Computed values

When the (10-10) surface plane of lead cadmium telluride PbCdTe2 [R-3m, no. 166] (7.8-Å-thick slab) is calculated with HSE06, the calculated minimum direct band gap is 1.427 eV.

When a 2D slab of gamma-GaSe (2 ML) is calculated with HSE06@PBE, the calculated minimum direct band gap is 2.256 eV. When GaSe (R3m) is measured, the band gap is 3.0 eV (film, doped, 2 layers, 77 K, Scanning tunnelling spectroscopy).

We ran HSE06@PBE on Li2TeO3 [C2/c, no. 15] and found that its calculated minimum direct band gap is 4.837 eV.

We ran revPBE on the sodium bismuth sulfide NaBiS2 [R-3m, no. 166] and found that its calculated minimum direct band gap is 1.704 eV. As measured, NaBiS2 (alloy, Fm-3m) has a band gap of 1.4 eV (nanostructure, optical absorption).

When the (10-10) surface of NaBaP [P-62m] (20.4 Å film) is calculated with B3LYP, the calculated minimum direct band gap is 1.433 eV.

We ran PBE on the (100) surface of HfSnO4 [Cmmm] (10.3 Å film) and found that its calculated minimum direct band gap is 1.095 eV.

When ZrOS [P3m1] is calculated with HSE06@PBE, the calculated minimum direct band gap is 3.464 eV.

When CaCd2C3N6 [C2/m] is calculated with LDA, the calculated minimum direct band gap is 2.712 eV.

We ran RPBE on a (11-20)-oriented MgCd3SSe3 surface [R3m, no. 160] (4.2-Å-thick slab) and found that its calculated minimum direct band gap is 2.570 eV.

When a (100)-oriented HfGeO4 surface [Cmmm, no. 65] (6.6-Å-thick slab) is calculated with r2SCAN, the calculated minimum direct band gap is 2.346 eV.

When the (10-10) surface of MgZnSe2 [P63mc] (10.6 Å film) is calculated with GLLB-SC, the calculated minimum direct band gap is 2.926 eV.

When a (110)-oriented chalcopyrite CdGeAs2 surface (4.2-Å-thick slab) is calculated with HSEsol, the calculated minimum direct band gap is 1.531 eV. In experiments on bulk CdGeAs2 (I-42d), the band gap is 0.54 eV (298 K).